crystal	symmetry	system	theory	remark	ω_max(Γ) [1/cm]	measured
cubic MgCoSb	F4̄3m, no. 216	-	MACE-MPA-0 (machine-learned potential)	without LO-TO splitting	232	-
monoclinic bismuth niobate	C2/c, no. 15	(001) biaxial strain, ε∥ = +2%, ε⊥ = 0	HSE06 hybrid DFT	without LO-TO splitting	779	unstrained BiNbO4 (Pnna): highest zone-centre phonon 894 cm⁻¹ (powder, Raman scattering at room temperature)
rhombohedral Mg₇Se₂Te₅	R3m, no. 160	-	DFT (PBEsol)	without LO-TO splitting	311	-
hexagonal In₃Rh₂La₃	P6̄2m, no. 189	-	PET-OMAD-S (machine-learned potential)	without LO-TO splitting	144	-
trigonal ordered Ba₀.₅Ca₀.₅CuZn	P3̄m1, no. 164	-	HSE06 hybrid DFT	without LO-TO splitting	193	-
Sc3RhIn3Si2	P-62m	-	DFT (PBEsol)	without LO-TO splitting	324	-
trigonal ordered ZnS₀.₅Se₀.₂₅Te₀.₂₅	P3m1, no. 156	-	DFT (PBEsol)	without LO-TO splitting	328	-
trigonal BiTa₂Cs₃O₉	P3̄m1, no. 164	-	MACE-MPA-0 (machine-learned potential)	without LO-TO splitting	666	-
chalcopyrite magnesium germanium arsenide	-	external pressure of 1.5 GPa	PET-OMat-S+D3(BJ) (machine-learned potential)	without LO-TO splitting	308	-
orthorhombic MgLi₂Br₄	Cmmm, no. 65	[100]–[001] shear strain: +2.25%	HSE06 hybrid DFT	without LO-TO splitting	335	-
AlRhF6	R-3	-	r2SCAN meta-GGA	without LO-TO splitting	658	-
orthorhombic VNbO₅	Ama2, no. 40	under biaxial strain of +1.2% in the (001) plane	DFT (PBEsol)	without LO-TO splitting	1034	-
Cs2SbOF5	I4mm	-	SevenNet-l3i5 (machine-learned potential)	without LO-TO splitting	774	-
monoclinic ordered LiSn₀.₅Ge₀.₅Se₁.₅S₀.₅	Cm, no. 8	under biaxial strain of -0.8% in the (100) plane	DFT (PBEsol)	without LO-TO splitting	385	-
VPt3	Pm-3m	-1.5% uniaxial strain along [001]	DFT (PBEsol)	without LO-TO splitting	192	-
orthorhombic Al₂AgMgSr	Imm2, no. 44	-	SevenNet-l3i5 (machine-learned potential)	without LO-TO splitting	260	-
D03 triiron aluminide	-	-	DFT (PBEsol)	without LO-TO splitting	369	-
Rb2HOBr	P21/m	-	r2SCAN meta-GGA	without LO-TO splitting	3766	-
hexagonal hydrogen	P6₃/mmc, no. 194	external pressure of 2 GPa	sX-LDA	without LO-TO splitting	4492	-
TiMoInC	P-6m2	-	PET-OMAD-S (machine-learned potential)	without LO-TO splitting	674	-
CrMn2Ni	Fm-3m	+1.2% biaxial strain in the (001) plane	r2SCAN meta-GGA	without LO-TO splitting	280	-
Pb3CdS2Se2	R3m	-4.5% uniaxial strain along [11-20], other dimensions held	PET-OMAD-S (machine-learned potential)	without LO-TO splitting	237	-
hexagonal AlCd₃B₈	P6/mmm, no. 191	-	PET-OMAD-S (machine-learned potential)	without LO-TO splitting	812	-
tetragonal Zn₅Ni₄Ag	P4/mmm, no. 123	-	DFT (PBEsol)	without LO-TO splitting	262	-